First-principles data

formula  space group  case  measured  functional  calculated band gap [eV]
AgSn2  Fm-3m  -  -  vdW-DF  0.00
RbLi2O3  Imm2  -  -  r²SCAN  2.75
PdRh2  Immm  -  -  HSE  0.00
InTa$_3$  P6$_3$/mmc, #194  -  -  mBEEF  0.00
CdKCl$_2$Br  P4/mmm, #123  -  -  MS2  1.89
AlGa$_2$BN$_4$  P$\bar{4}$2m, #111  +0.75% biaxial strain in the (001) plane  -  SOGGA  2.86
ZnLaGe$_3$  I$\bar{4}$m2, #119  -  -  HSE  0.00
LaMoN3  Pmc21  -  -  HSE  2.15
Ga$_3$InP$_3$As  R3m, #160  -1.5% biaxial strain in the (0001) plane  -  r²SCAN  0.81
Ti$_4$GePN$_2$  P$\bar{6}$m2, #187  -  -  HSE  0.00
TiSiC$_2$  R3m, #160  at 4.5 GPa  -  r²SCAN-L  1.42
SnSi$_5$  I$\bar{4}$m2, #119  -  -  GW (G₀W₀@HSE06)  0.96
Sn$_3$CdCaO$_8$  Cm, #8  on the lattice of SrCaSn3O8  -  DFT-LDA  1.64
Al3NAs2  I-4m2  at 12 GPa  -  HSEsol  1.31
Cd$_4$S$_2$SeTe  I$\bar{4}$, #82  -  -  DD-RSH-CAM  1.98
FeV2S6  C2/m  -  -  r²SCAN+D3(BJ)  0.00
Sc$_3$K$_3$Se$_2$STe$_3$  Cm, #8  -0.8% uniaxial strain along [100]  -  DFT-LDA  0.71
Ag$_2$Au$_3$  C2/m, #12  at 2 GPa  -  HSE  0.00
Hf2Ta3Pt  R-3m  -  -  WC  0.00
CaSr$_2$BaSeS$_3$  Pm, #6  -  -  GGA-PBEsol  2.02
AlAg$_2$KF$_6$  Fm$\bar{3}$m, #225  -  -  r²SCAN  2.88
CdInGaSe2Te2  C2  at 1 GPa  -  HSE  1.82
WSSe  P$\bar{3}$m1, #164  -2.4% biaxial strain in the (0001) plane  WSSe (P3m1): optical gap = 1.84 eV (film, 1 layer, photoluminescence band centre)  evGW0@r²SCAN  1.44
Co$_2$BaSi$_2$  I4/mmm, #139  -  -  r²SCAN  0.00
cubic rubidium telluride  -  -  Rb2Te (phase not stated): band gap = 3.3 eV  DD-r²SCANH  3.65
Ga$_2$Ru$_2$La  I4/mmm, #139  -  -  PBEsol+DMFT  0.00
Al$_3$In$_2$N$_5$  I$\bar{4}$m2, #119  on the lattice of In2Ga3N5  -  r²SCAN  1.29
CuLa$_2$O$_2$  I4/mmm, #139  -  -  HSE  0.00
ZnTiZr$_2$  P4$_2$/mmc, #131  -  -  WC  0.00
hafnium lead carbide MAX phase  -  -0.75% biaxial strain in the (0001) plane  -  HSE  0.00
Zr$_2$SSe$_2$Te  P3m1, #156  -  -  TM  0.00
CdSr$_2$Se$_3$  Immm, #71  -  -  GW (G₀W₀@r²SCAN)  2.65